According to SevenNet-l3i5 (machine-learned potential), MoCo2Al in Fm-3m, #225 (+3% strain applied along the [001] axis) has a mean atomic volume of 12.7 Å3/atom.

According to r²SCAN, zinc blende Si0.5Ge0.5 has a mean atomic volume of 21.3 Å3/atom.

According to PET-OMAD-S (machine-learned potential), Hf2Zr3O10 in I4/mmm (+2% biaxial strain in the (001) plane) has a mean atomic volume of 11.1 Å3/atom.

According to GGA-PBEsol, Nb5C2N3 in R-3m, #166 ((0001) biaxial strain, ε = +2.4%) has a mean atomic volume of 11.0 Å3/atom.

According to PET-MAD-S 1.6 (machine-learned potential), InGaAl2Se6 in R3 (-1% uniaxial strain along [11-20]) has a mean atomic volume of 21.9 Å3/atom.

According to DFT-LDA, cubic NaTaO3 in Pm-3m (+2% biaxial strain in the (001) plane) has a mean atomic volume of 12.5 Å3/atom. Measurements on unstrained NaTaO3 (Pm-3m) find a volume of 12.15 Å³/atom (diffraction).

According to GGA-PBE, B2NP in R3m, #160 has a mean atomic volume of 8.9 Å3/atom.

According to MACE-MPA-0 (machine-learned potential), MnO in P42/mmc, #131 (remark: not the ground state) has a mean atomic volume of 13.6 Å3/atom. In experiments on MnO (Fm-3m), the volume is 10.97 Å³/atom (diffraction).